Simulation summary

[r2SCAN+rVV10] strontium bismuth chloride (Sr8Bi5Cl) (space group I-4): heat of formation = -1.32 eV per atom
[DFT (r2SCAN)] Ca-Pt-Zn compound Ca3Pt2Zn (space group Pnma): magnetic moment = 0.00 Bohr magnetons per atom
[DFT (r2SCAN)] yttrium copper sulfide (Y2CuS) (space group Cmcm), (101) face: WF = 2.95 eV
[hybrid DFT (HSE06)] Mg3Si4O10(O2) (space group Cc): calculated smallest direct gap = 5.52 eV
[DD-r2SCANH with spin-orbit coupling] titanium tungsten oxide (Ti3W2O12) (space group Pbcn): DD-r2SCANH minimum direct gap minus fundamental gap = 0.11 eV
[DFT (r2SCAN)] Hf-Al compound Hf4Al3 (space group P6/mmm), (10-11) face: surface energy σ = 2.16 J/m²
[r2SCAN+rVV10] lanthanum nickel sulfide (La2NiS) (space group R-3m): area-weighted mean surface energy from the Wulff construction = 0.883 J/m², area fraction of the dominant facet family in the Wulff shape = 69 %, equilibrium crystal shape (ECS) flatness = 1, elongation of the Wulff polyhedron = 1.06, Wadell sphericity of the Wulff polyhedron = 0.89, formation energy ΔEf for a 5 nm crystallite = -1.028 eV per atom
[DFT (r2SCAN)] LaCoRuGe2 (space group I-4m2): calculated VBM–CBM gap = 0.00 eV
[DFT (r2SCAN)] silver zinc indium sulfide (AgZn2InS4) (space group I-42m), (101) face: surface energy σ = 0.52 J/m²
[DFT (r2SCAN)] Rh-Ga compound Rh2Ga5 (space group C2/c), (20-1) face: WF = 4.45 eV
[hybrid DFT (HSE06)] Ba2ZnGe2OS6 (space group P-421m): calculated smallest direct gap = 3.39 eV, calculated band gap with SOC = 3.35 eV
[r2SCAN+rVV10] lanthanum tin antimonide (La2SnSb) (space group R-3m): V/N = 34.9 Å³ per atom
[r2SCAN+rVV10] magnesium silicide (space group Fm-3m): modulus of elasticity in shear = 51 GPa, elastic modulus = 120 GPa; vs measured: shear modulus 47.6 GPa (single crystal, isotropic average of measured single-crystal elastic constants), Young's modulus 117 GPa
[DFT (r2SCAN)] magnesium boron nitride (space group P63/mmc): calculated VBM–CBM gap = 1.83 eV
[DFT (r2SCAN)] yttrium scandium oxide (Y2Sc4O9) (space group P-3c1), neutral vacant O site (VO): change in net spin moment caused by a single vacancy = 0.00 Bohr magnetons
[DFT (PBEsol)] hafnium zirconium carbide (HfZr3C4) (space group Pm-3m): mass density = 8.24 g/cm^3, energy relative to competing phases = 3 meV atom⁻¹, electronic DOS g(EF) = 0.15 per eV per atom
[G0W0 from r2SCAN, before the exciton] diopside (calcium magnesium metasilicate) (space group C2/c): calculated fundamental gap from G0W0 without electron–hole interaction = 8.52 eV
[r2SCAN+rVV10] lanthanum aluminum germanide (La2AlGe2) (space group C2/c), (100) face: surface energy σ = 0.97 J/m²
[r2SCAN+rVV10] Gd2Hf2O7 (space group Fd-3m), (331) surface: surface energy σ = 1.54 J/m²
[band alignment in G0W0 (on r2SCAN's bands)] cesium samarium cadmium selenide (CsSmCdSe3) (space group Cmcm), (010) face (remark: 4f levels left out): IP (G0W0) = 4.38 eV, G0W0 electron affinity = 0.75 eV, conduction-band margin for H₂ generation at pH 7 from one-shot GW = 3.28 eV, OER overpotential χ(O₂) supplied by the G₀W₀ valence band edge at pH 7 = -0.88 eV, lesser of the water reduction and oxidation margins at pH 7 from G_0W_0 band edges of the most stable face = -0.88 eV
[r2SCAN+rVV10] CaZnF4 (space group I41/a): V/N = 12.4 Å³ per atom; vs measured: volume 13.00 Å³/atom (diffraction)
[DFT (r2SCAN)] lanthanum nickel zinc silicide (La2Ni4ZnSi3) (space group P4mm): bulk modulus B0 = 111 GPa
[DFT (r2SCAN)] V2BN (space group Cmcm): modulus of elasticity in shear = 219 GPa, elastic modulus = 517 GPa
[DFT (r2SCAN)] Zr-Pt-Ga compound Zr4PtGa (space group P4/mcc), (112) face: surface energy σ = 1.85 J/m²